crystal; symmetry; theory; static dielectric constant; experiment
NaAlSiS4; I222; r²SCAN; 9; -
sodium orthoborate (Na₃BO₃); Imm2; GGA-PBEsol; 7; -
Sr2SmTaO6; P21/c; r²SCAN; 29; Sr2SmTaO6 (complex perovskite): static permittivity 27.7 (at microwave frequency)
BaCd₂P₂; P-3m1; r2SCAN+rVV10; 19; -
Mg2Si; Fm-3m; r2SCAN+rVV10; 20; static permittivity 20 (300 K, quoted from Madelung's handbook)
orthorhombic silver thiocyanate; -; r²SCAN; 7; -
Ac₂SnTe₅Tl₂; Cm; r2SCAN+rVV10; 27; -
Li2GeTe2; Pmn21; r2SCAN+rVV10; 49; -
neodymium dititanate (Nd₂Ti₂O₇); I4/mmm; r²SCAN; 27; Nd2Ti2O7 (P21): static permittivity 36 (ceramic, microwave frequency)
HfKLiTe₃; P2₁/m; r²SCAN; 18; -
Mo₂NaO₈Sc; P-3m1; r²SCAN; 10; -
RbTaO3; R-3; r²SCAN; 9; RbTaO3 (Pm-3m): static permittivity 1500 (300 K, LCR meter)
silver cyanate (AgOCN); P2₁/m; r2SCAN+rVV10; 7; -
BaLiP; P-6m2; r2SCAN+rVV10; 20; -
rock-salt PbTe; Fm-3m; GGA-PBEsol; 193; static permittivity 414 (rock salt)
HgS₄Zn₃; I-42m; r²SCAN; 11; -
AgS₂Sc; Fd-3m; r2SCAN+rVV10; 26; -
calcium sulfate (CaSO₄); I222; r²SCAN; 6; CaSO4 (anhydrite, Cmcm): static permittivity 6.3
β-AlGaO₃; -; r²SCAN; 10; -
Be₃O₂₄Si₉Y₂; P6/m; r²SCAN; 5; -
Na₂O₂₀PSi₂Sr₂Ti₄V; C2; r²SCAN; 50; -
BLiO₅U; P1; r2SCAN+rVV10; 10; -
AlF₆Lu; I4/m; r²SCAN; 5; -
K4Sr2Sb2O; I4/mmm; r²SCAN; 20; -
O₄ThTi; P2₁/c; r²SCAN; 37; -
CuP2; P21/c; r²SCAN; 15; -
F₅LuMg; C2/c; r²SCAN; 7; -
AgSnBSe4; I-4; r2SCAN+rVV10; 11; -
CaFe2O4-type strontium yttrium oxide; -; HSE; 19; static permittivity 15.4 (polycrystal, microwave measurement at 11 GHz)
lithium peroxide (Li₂O₂); P-6m2; r²SCAN; 9; -
Ac3O4Br; Cm; r²SCAN; 17; -
O₆Pb₃Sr; R3; r²SCAN; 27; -